{"formula": "Ca₃MgTi₄O₁₂", "sg": "Pm", "xc": "r²SCAN", "mean atomic volume [A^3/atom]": 10.9}
{"formula": "YBiS", "sg": "P4/nmm", "xc": "r²SCAN", "mean atomic volume [A^3/atom]": 25.6}
{"formula": "ordered Cd₀.₆₂₅Hg₀.₃₇₅O", "sg": "P1", "xc": "SevenNet-l3i5+D3(BJ) (machine-learned potential)", "mean atomic volume [A^3/atom]": 14.5}
{"formula": "La₂Cu₅PdAl", "sg": "Cm", "xc": "PET-OMat-S (machine-learned potential)", "mean atomic volume [A^3/atom]": 18.0}
{"formula": "FeBi₂HfO₆", "sg": "P2₁/c", "xc": "r²SCAN", "mean atomic volume [A^3/atom]": 13.1}
{"formula": "MgY₂Cu₂", "sg": "P4/mbm", "xc": "r²SCAN", "mean atomic volume [A^3/atom]": 21.6, "measured": "volume = 21.76 Å³/atom (diffraction)"}
{"formula": "YPt₃P", "sg": "I4mm", "xc": "PET-OMAD-S (machine-learned potential)", "mean atomic volume [A^3/atom]": 17.1}
{"formula": "Co₃PdNi", "sg": "R3m", "xc": "GGA-PBEsol", "mean atomic volume [A^3/atom]": 11.4}
{"formula": "Sr₃Si₂As₄", "sg": "C2/c", "xc": "r²SCAN", "mean atomic volume [A^3/atom]": 27.2, "measured": "volume = 26.78 Å³/atom (diffraction)"}
{"formula": "CaPbAg2Bi2", "sg": "Cm", "xc": "GGA-PBEsol", "mean atomic volume [A^3/atom]": 26.1}
{"formula": "Ba₂IrCuO₆", "sg": "I4/m", "xc": "GGA-PBEsol", "mean atomic volume [A^3/atom]": 13.1}
{"formula": "TaVGe", "sg": "Pnma", "xc": "MACE-MPA-0 (machine-learned potential)", "mean atomic volume [A^3/atom]": 15.1}
{"formula": "CuGaSe2", "sg": "I-42m", "xc": "LDA+U", "mean atomic volume [A^3/atom]": 21.9, "measured": "CuGaSe2 (I-42d): volume = 21.76 Å³/atom (293 K, diffraction)"}
{"formula": "InAuCuBi", "sg": "P3m1", "xc": "GGA-PBEsol", "mean atomic volume [A^3/atom]": 21.4}
{"formula": "Sc₂Ag₂CrW₃O₁₆", "sg": "P4̄m2", "xc": "PET-MAD-S 1.6 (machine-learned potential)", "mean atomic volume [A^3/atom]": 13.4}
{"formula": "BaSr₂Si₃O₉", "sg": "R3m", "xc": "r²SCAN", "mean atomic volume [A^3/atom]": 11.1}